Calculated properties

* HfVS4, sheet, -0.8% uniaxial strain in its plane, at right angles to a shortest lattice vector: LDA net moment 0.14 μB/atom
* FeCoPdCu (space group Pmmm), +3% biaxial strain in the (001) plane, other dimensions held: LAK net moment 1.36 μB/atom
* ordered Hf$_{1.5}$Ti$_{1.5}$N$_2$ (space group R32, #155): PET-OMat-S (machine-learned potential) shear modulus (Hill average) 115.3 GPa, Young's modulus (Hill average) 292.2 GPa, elastic constant C11 354.1 GPa, elastic constant C12 135.3 GPa, elastic constant C13 129.1 GPa, elastic constant C33 391.2 GPa
* O$_8$W$_3$ (space group Cmmm, #65), -0.75% equibiaxial strain in (001): GGA-PBE volume 11.5 Å³/atom
* B2 TiCo (space group Pm-3m): LDA (remark: doubtful) density of states within about 0.2 eV of the Fermi level 1.303 states/eV per atom, mean Fermi velocity 3.378 10⁵ m/s
* zinc-blende InP (space group F-43m), +2% uniaxial strain along [111]: RPBE mean electron mass 0.03 m_e; vs experiment: unstrained InP (cubic, F-43m): electron mass = 0.08 m_e
* CrO$_6$W (space group Cmmm, #65): r²SCAN density 4.961 g/cm³, mean distance to the nearest neighbour 1.816 Å, lattice constant a 7.201 Å, lattice constant b 12.43 Å, lattice constant c 7.446 Å, mean distance from the Cr site to its 6 nearest neighbours 1.815 Å
* GaAl2As3 (space group I-4m2): HSE06@PBE calculated band gap 2.01 eV
* Mg2WB6 (space group P6/mmm), -1% biaxial strain in the (0001) plane: GGA-PBEsol density of states within about 0.2 eV of the Fermi level 0.242 states/eV per atom, mean in-plane stress, positive in tension -6.615 GPa
* NiN6H12O4 (space group C2/m), +1.2% uniaxial strain along [010]: r2SCAN+rVV10 net moment 0.09 μB/atom
* monoclinic CuF2 (space group P21/c), -4.5% uniaxial strain along [001], other dimensions held: r²SCAN (remark: not the ground state) largest spin moment on one atom 0.787 μB; vs experiment: CuF2 (P21/c): ordered moment = 0.75 μB (for Cu, at 1.9 K, by neutron diffraction, on a powder)
* CSi$_5$ (space group I$\bar{4}$m2, #119), strained +1.5% in shear between [100] and [001]: PBEsol+D3 density of states within about 0.2 eV of the Fermi level 0.058 states/eV per atom